Simulation summary

1. scandium tin boride Sc₃SnB in Pm3̄m, cubic, (310) face: r2SCAN meta-GGA work function 3.31 eV
2. Bi3SbS6 in Pc: r²SCAN+rVV10 with the gap of HSE06, with independent particles imaginary refractive index k of the film at 248 nm 1.98, optical constant n of the film at a wavelength of 248 nm 2.23
3. cubic La₂O₃ in Ia3̄, cubic: r²SCAN, under hydrostatic pressure bulk modulus under hydrostatic pressure 119 GPa
4. Ti2InP in P-6m2: r2SCAN meta-GGA magnetic moment per atom 0.00 Bohr magnetons per atom
5. Ge6W8Mo3As6Te6Se2S14 in P3: HSE06 hybrid DFT computed bandgap 0.83 eV
6. scandium hafnium titanium nitride ScHfTiN₃ in P3m1, trigonal: r2SCAN meta-GGA magnetic moment per atom 0.00 Bohr magnetons per atom
7. Si₇C in P4̄3m, cubic: Boltzmann transport at a constant relaxation time (r²SCAN's bands fitted to HSE06's, with spin-orbit coupling) complexity factor N_v*K* at a hole doping level of 10²⁰ cm⁻³ and T = 300 K 4.7
8. Cu₄B₄TeSe₇ in P2, monoclinic, (011) face: r2SCAN meta-GGA surface energy 0.27 J/m2
9. strontium rhodium oxide SrRhO₃ in Pnma, orthorhombic: r2SCAN meta-GGA magnetic moment per atom 0.20 Bohr magnetons per atom
10. nickel beryllium silicide Ni₃Be₄Si₂ in R3m, rhombohedral: r2SCAN meta-GGA r2SCAN electron-phonon resistivity at room temperature in the lowest-resistivity direction 8.72 μΩ-cm, ρ_max/ρ_min over crystal directions in r2SCAN 1.57, phonon-limited resistivity at 77 K from the Ziman formula (r2SCAN) 0.94 μΩ-cm, temperature coefficient of resistivity (TCR) due to electron-phonon scattering at room temperature, calculated with r2SCAN 0.433 % per K, Drude relaxation time at room temperature (r2SCAN) 14.6 fs, ħω_p (r²SCAN) 5.80 eV
11. Li₃MgGe₃O₈ in R3̄m, rhombohedral: r2SCAN meta-GGA magnetic moment per atom 0.00 Bohr magnetons per atom
12. strontium hafnium oxide Sr₄HfO₆ in R3̄c, rhombohedral: r2SCAN meta-GGA atomic volume 15.7 Å³/atom
13. BeP2N4 in P21/m: HSE06 hybrid DFT computed smallest direct band-gap energy E_g,dir 4.38 eV
14. Y2Cu3Zn12Si2 in R-3m: r2SCAN meta-GGA heat of formation -0.26 eV per atom
15. MgGeTeO6 in P42nm, (210) surface: r2SCAN meta-GGA (remark: may be polar) surface energy 1.54 J/m2
16. Si₂Te₃ in C2, monoclinic, temperature: 600, bands: hse06, carriers: electrons, doping: 19: r²SCAN's bands fitted to HSE06's (with spin-orbit coupling) energy gap E_g of the band structure used, at the HSE06+SOC level 1.71 eV
17. cesium potassium bromide CsK₈Br in I4/mmm, tetragonal, (110) face: r²SCAN+rVV10 work function 2.31 eV
18. GaAlN2 in I-42d, temperature: 300: r2SCAN meta-GGA lattice thermal conductivity κ_L in the c direction at room temperature from the phonon BTE with the r2SCAN functional 106.50 W m-1 K-1, r2SCAN isotope effect P = (κ_pure − κ_nat)/κ_nat on the lattice thermal conductivity at room temperature 5.0 %
19. CuFe2O4H in R-3m: r²SCAN+rVV10 heat of formation -1.32 eV per atom
20. chalcopyrite CdGeAs2 in I-42d: r²SCAN+rVV10 density 5.58 g/cm^3, E_hull (compound itself excluded from the hull) -15 meV atom⁻¹, atomization energy per atom 3.01 eV per atom; vs expt.: density 5.6 g/cm³ (chalcopyrite, pycnometric)
21. Ra-Hg-Sn compound Ra₂HgSn in Pmma, orthorhombic: r2SCAN meta-GGA heat of formation -0.55 eV per atom
22. strontium lanthanum oxide Sr₂LaO₃ in I4/mmm, tetragonal: r2SCAN meta-GGA density 5.86 g/cm^3, DOS at the Fermi level 0.234 per eV per atom
23. delta-TaN in Fm-3m, (100) surface: r2SCAN meta-GGA surface energy 1.18 J/m2
24. B3 ZnO: r²SCAN, harmonic min. optical phonon freq. at Γ (DFT-r2SCAN, neg. if imag.) 390 1/cm, largest vibrational wavenumber at the Brillouin-zone centre (r2SCAN, LO shift omitted) 390 1/cm, r2SCAN minimum phonon frequency ω_min over cell-doubling modes (< 0 if imaginary) 86 1/cm, softest unstable phonon frequency calculated with the r2SCAN functional (negative, or 0 if there is none) 0 1/cm, r²SCAN maximum phonon frequency ω_max 563 1/cm, phonon DOS centroid (r2SCAN) 319 1/cm; vs expt.: ZnO (P63mc): highest zone-centre phonon 552 cm⁻¹ (the silent B1 mode, at 10 K, by inelastic neutron scattering, on a single crystal)
25. InSi₈P in R3m, rhombohedral, (101̄4) face: r2SCAN meta-GGA (remark: may be polar) surface energy 1.30 J/m2
26. calcium europium cadmium antimonide CaEuCdSb₂ in Cmc2₁, orthorhombic: r²SCAN+rVV10 (remark: the magnetic order is undecided) magnetic moment per atom 1.40 Bohr magnetons per atom
27. Cd₂PI in I4̄2d, tetragonal: r²SCAN, from the elastic constants polycrystalline longitudinal sound velocity 3.20 km s⁻¹, shear-wave speed in the polycrystal 1.53 km s⁻¹, elastic Debye temperature 160 K
28. Zn3InPTe3 in R3m: r2SCAN meta-GGA ε_elec from r2SCAN 8.64
29. Ta₃SiC in Cmcm, orthorhombic: r²SCAN, from the optical spectrum Drude plasma frequency 3.93 eV
30. Cu2ZnI4 in Cmcm: r²SCAN+rVV10 heat of formation -0.37 eV per atom
31. sodium indium aluminum telluride Na₄In₃AlTe₈ in Cc, monoclinic: r²SCAN+rVV10 atomic volume 33.5 Å³/atom
32. PtSnO4 in P2/c: r2SCAN meta-GGA modulus of rigidity (G) 90 GPa, E 238 GPa